Computed values

| crystal | space group | case | theory | result | lab value |
|---|---|---|---|---|---|
| InPb2Te2Br | Cmcm, no. 63 | - | r2SCAN+rVV10 | density 7.10 g/cm³; energy above competing phases 58 meV/atom; cohesive energy 3.08 eV/atom | - |
| Y2AlN3 | Pnma | (012) surface | DFT (r2SCAN) | surface energy 1.45 J/m² | - |
| NaLiMgSiTe4 | Pc | - | hybrid DFT (HSE06) | net moment 0.00 μB per atom | - |
| Li3Sr4CuAs4 | P63/mmc | (10-11) surface | r2SCAN+rVV10 | surface energy 0.90 J/m² | - |
| Be12Zn4PoSe15 | Cm, no. 8 | - | r2SCANh | energy of formation -0.87 eV per atom | - |
| Ba3CaO4 | Amm2 | - | G₀W₀@r2SCAN | theoretical band gap by G0W0 4.37 eV | - |
| SbS | C2/c, no. 15 | - | DFT (PBEsol) | bulk modulus 13 GPa | - |
| SnZnAg14 | Amm2, no. 38 | - | DFT (r2SCAN) | energy of formation 0.02 eV per atom | - |
| TaNb29O31 | P4 | neutral O vacancy | DFT (r2SCAN) | change of the net moment by a vacancy 0.00 μB | - |
| Sm3Cu3Sb4 | I-43d | - | r2SCAN+rVV10 | bulk modulus 85 GPa | - |
| LiCd15Ge15BiAs32 | P-4 | - | HSEsol | net moment 0.00 μB per atom | - |
| MnB2 | Pnma | - | DFT (r2SCAN) | bulk modulus 296 GPa | MnB2 (P6/mmm): bulk modulus = 169.9 GPa (powder, X-ray diffraction in a diamond anvil cell) |
| TiTaAl2 | P4/mmm | (100) surface, sites: 2 | the study of adsorption in the RPA (on RPBE's orbitals and structures) | energy of CO on one atom less that at its best other site, in the RPA 0.15 eV | - |
| Zn2K4OS3 | Cm, no. 8 | - | DFT (r2SCAN) | hole self-trapping energy 0.48 eV; depth of the self-trapped hole's level 1.48 eV | - |
| SmZrO2N | Pmn21 | (010) surface | the study of adsorption in HSE06 (starting from r2SCAN's structures) | adsorption energy of CO by HSE06 -0.33 eV | - |
| Sb7O6F3 | R3m | neutral Sb vacancy, Sb-rich | r2SCAN+rVV10 | defect formation energy 0.64 eV | - |
| V2S | P4/nmm, no. 129 | - | DFT (r2SCAN) | volume 14.8 Å³ per atom | - |
| Zn3Co | I4/mmm, no. 139 | - | r2SCAN+rVV10 | largest atomic moment 1.34 μB; magnetisation 0.00 T; size of the spin polarisation at Fermi level 0.00 %; lead of parallel spins over the best other order -10 meV per magnetic atom | - |
| AlLuO3 | Ia-3, no. 206 | - | DFT (r2SCAN) | shear modulus 94 GPa; Young's modulus 241 GPa | - |
| Tm6Ni12Zn4C | Im-3m | no spin | DFT (r2SCAN) | volume 14.3 Å³ per atom | - |
| Hf8HgZn2C6Bi | Pmm2, no. 25 | - | DFT (r2SCAN) | density 12.19 g/cm³; energy above competing phases 41 meV/atom; cohesive energy 6.47 eV/atom; states at Fermi level 0.21 per eV per atom | - |
| Rh3Ni9CaGe2As5 | Pm, no. 6 | - | DFT (r2SCAN) | energy of formation -0.37 eV per atom | - |
| Zn2Nb10C7 | Pm, no. 6 | - | DFT (r2SCAN) | density 7.62 g/cm³; energy above competing phases 58 meV/atom; cohesive energy 6.91 eV/atom; states at Fermi level 0.37 per eV per atom | - |
| TaTiC2(10-14) | R-3m, no. 166 | slab: large | DFT (r2SCAN) | adsorption energy of H by r2SCAN 0.13 eV; adsorption energy of S by r2SCAN -0.80 eV; adsorption energy of H less that of S by r2SCAN 0.93 eV | - |